DFT results

monoclinic Pb7S2Se2Te3 in C2/m
functional: r²SCAN
formation energy: -0.59 eV atom⁻¹

orthorhombic Ga3AlPAs3 in Pmm2, uniaxial strain ε = -3% along [100]
functional: r²SCAN
strain-induced change in total energy: 8.807 meV atom⁻¹
longitudinal stress in uniaxial tension (+) or compression (−): -4.224 GPa

tetragonal Ca2Cu2ZnO2S2 in I4/mmm, biaxially strained by -1.5% in the (100) plane
functional: r²SCAN
theoretical lowest direct bandgap: 1.796 eV

monoclinic Ba4SnGeBi4 in Cm, biaxially strained by -1.2% in the (010) plane
functional: optPBE-vdW
mean atomic volume: 38.7 A^3/atom

CdHg4Te5 in I-4
functional: LDA
bulk modulus: 56 GPa

cubic Nb4Mn4Ni4Zn3Ga in P-43m
functional: HISS
mean atomic volume: 13.0 A^3/atom

Hg3MgS4 in Amm2
functional: SOGGA11
formation energy: -0.45 eV atom⁻¹

tetragonal Cd2SnGeAs4 in I-42m
functional: r²SCAN
theoretical bandgap: 0.00 eV

Si3C2Sn in P3m1
functional: r²SCAN+SOC
near-Fermi-level density of states (DOS, window half-width ≈ 0.4 eV): 0.106 states/eV per atom

tetragonal SiSn in I-4, biaxially strained by +1.6% in the (001) plane
functional: BEEF-vdW
theoretical lowest direct bandgap: 0.251 eV

PbCa3S4 in Cmmm
functional: PET-OMat-S (machine-learned potential)
bulk modulus: 55 GPa

Ta2VO6 in P42/mnm, +3% biaxial strain in the (001) plane
functional: EV93
remark: not the ground state
strong optical absorption onset E_onset at 10 μm⁻¹: 1.252 eV
R at 589 nm: 13.70 %
index of refraction at 589 nm: 1.946
extinction coefficient κ (λ = 589 nm): 0.584
index of refraction at 193 nm: 2.041
extinction coefficient κ (λ = 193 nm): 1.408

Ba2MnSe4 in Fmmm, -2% uniaxial strain along [100]
functional: PET-OMat-S (machine-learned potential)
remark: not the ground state
strain-induced change in total energy: 1.850 meV atom⁻¹
longitudinal stress in uniaxial tension (+) or compression (−): -1.054 GPa

rhombohedral CsKO8BrCl in R3m
functional: rMGGAC
theoretical lowest direct bandgap: 4.930 eV

trigonal BaFeRhO6 in P312, external pressure of 1.5 GPa
functional: HSE06
remark: doubtful
maximum local spin moment: 2.712 μ_B

tetragonal LaNiCuSi2 in P4/nmm
functional: rSCAN
remark: doubtful: it includes the strain energy of another functional's geometry
formation energy: -0.70 eV atom⁻¹

tetragonal Sn3Ge3Se5Te in P4mm
functional: r²SCANh
theoretical lowest direct bandgap: 0.734 eV

tetragonal K2ScAlF4Cl4 in I4/mmm
functional: SG4
direction-averaged hole mass m_h (harmonic mean): 1.642 m_e

rhombohedral CuNbO3 in R-3
functional: PBEsol
mean atomic volume: 11.1 A^3/atom
expt.: CuNbO3 (C2/m): volume 13.54 Å³/atom (diffraction)

Ba2GaNbO6 in Fm-3m
functional: DD-r²SCANH
theoretical bandgap: 5.52 eV

orthorhombic MnAl2Ge in Cmcm, biaxially strained by -1.5% in the (010) plane
functional: PET-OMat-S (machine-learned potential)
strain-induced change in total energy: 4.318 meV atom⁻¹
mean in-plane stress (negative in compression): -3.226 GPa

V2Pt2S6TeSe in Cm
functional: HSE06
near-Fermi-level density of states (DOS, window half-width ≈ 0.4 eV): 0.209 states/eV per atom
spin polarization near the Fermi level: 23.31 %
maximum local spin moment: 1.422 μ_B

tetragonal SrTi2ZrO6 in P4/mmm
functional: PBEsol
near-Fermi-level density of states (DOS, window half-width ≈ 0.2 eV): 0.493 states/eV per atom

tetragonal Mg3WPd12 in P4/mmm
functional: HSE06
near-Fermi-level density of states (DOS, window half-width ≈ 0.4 eV): 0.443 states/eV per atom

Cd3Hg5Te8 in R3m
functional: r²SCAN
ρ: 6.909 g/cm3
⟨d_NN⟩: 2.844 angstrom
lattice parameter along the a axis: 4.650 angstrom
c-axis lattice parameter: 90.91 angstrom
average nearest-neighbor distance at the 4-coordinate Hg site: 2.847 angstrom

hexagonal ScAuSn in P-62m
functional: r²SCAN
lattice parameter along the a axis: 7.316 angstrom
c-axis lattice parameter: 4.097 angstrom
ρ: 9.458 g/cm3
⟨d_NN⟩: 2.785 angstrom
shortest Au nearest-neighbor distance: 2.702 angstrom

orthorhombic Zr3Ta5N8 in Amm2, keeping the Ta5Nb3N8 lattice
functional: r²SCAN
elastic Debye temperature θ_D: 620.1 K

orthorhombic MgHg3Se4 in Amm2
functional: SevenNet-l3i5 (machine-learned potential)
mean atomic volume: 30.1 A^3/atom

Fe2NiB in I-4, +0.5% uniaxial strain along [001]
functional: r²SCAN
near-Fermi-level density of states (DOS, window half-width ≈ 0.4 eV): 0.640 states/eV per atom
spin polarization near the Fermi level: -50.41 %
maximum local spin moment: 2.753 μ_B
strain-induced change in total energy: 0.240 meV atom⁻¹
longitudinal stress in uniaxial tension (+) or compression (−): 1.450 GPa

tetragonal Mg6SnAl in P4/mmm, keeping the Mg6GaAl lattice
functional: HSE06
near-Fermi-level density of states (DOS, window half-width ≈ 0.2 eV): 0.340 states/eV per atom

tetragonal Ba2Ni4Sn3Bi in P-4m2
functional: HSE06
theoretical bandgap: 0.00 eV

triclinic C7H7N5O2S in P-1, external pressure of 6 GPa
functional: r²SCAN+D3(BJ)
frequency of the lowest Γ-point optical mode (negative values denote imaginary frequencies): 70.94 1/cm